Simulation summary

formula  symmetry  system  functional  V/N [Å³/atom]  expt.
VAsO₄  I4₁md, No. 109  -  HSE06  9.7  -
PSF₃  P2₁/c, No. 14  -  r2SCAN+D4  18.1  -
Dy₃O₄Br  Cmcm, No. 63  -  PBE  17.6  -
LaGa₂H  P3m1, No. 156  -  PBE  18.1  -
CsCu₂VSe₄  Pma2, No. 28  -  r²SCAN  29.9  -
Nb3Ni3Si2B  P-62m  -  r²SCAN  12.7  -
Rb₂FeF₅  P4/mmm, No. 123  -  r²SCAN  19.1  Rb2FeF5 (Pnma): volume = 16.48 Å³/atom (diffraction)
Sc₂Nb₃Si₄  P2₁/c, No. 14  -  r²SCAN  16.8  -
LiCr2F6  Pc  -  r2SCAN+U  11.3  -
Ca₄EuO₅  I4/m, No. 87  -  r²SCAN  14.3  -
AgAl₃S₅  P2₁, No. 4  -  r2SCAN+rVV10  21.1  -
TiNi₂Si₂  I4/mmm, No. 139  without spin polarization  r²SCAN  12.7  -
TbMg₆  R3̄m, No. 166  -  PBE  24.0  -
Ni₂O₃  R3̄c, No. 167  -  r2SCAN+U  9.1  -
La₃MnSb₅  P6₃/mcm, No. 193  -  r2SCAN+rVV10  27.7  -
EuPd₂P₂  I4/mmm, No. 139  -  r²SCAN  17.1  -
LuHfN₂  R3̄m, No. 166  -  r²SCAN  12.3  -
La2MnAs2S  Pmmn  -  r²SCAN  26.0  -
MgNi₂(BO₃)₂  Pnn2, No. 34  -  r2SCAN+U  9.2  -
CsVF₃  P6₃/mmc, No. 194  -  r2SCAN+U+rVV10  17.7  -
TiTaGaC  Pnma, No. 62  -  PBE  14.1  -
AcPTe  P2₁/m, No. 11  -  HSE06  30.9  -
Na₂Fe(SO₄)₂  C2, No. 5  -  r²SCAN  12.4  -
Rb₂CuBr₆  C2/c, No. 15  -  r2SCAN+rVV10  35.4  -
Lu₂CS  R3̄m, No. 166  -  HSE06  17.6  -
Tl₂CuVCl₆  P3̄m1, No. 164  -  r2SCAN+U+rVV10  23.6  -
KTl2YCl6  Fm-3m  -  r2SCAN0  33.6  -
BaCaP6  Cm  -  r2SCAN+rVV10  22.3  -
GeSi  R3̄m, No. 166  -  r²SCAN  21.4  -
Cs₂Pa(O₂)F₅  P1, No. 1  -  r2SCAN+rVV10  18.6  -
InTaO₄  C2/c, No. 15  -  r²SCAN  11.7  InTaO4 (P2/c): volume = 11.98 Å³/atom (diffraction)
CsFeHfTe₄  Cm, No. 8  -  r²SCAN  37.7  -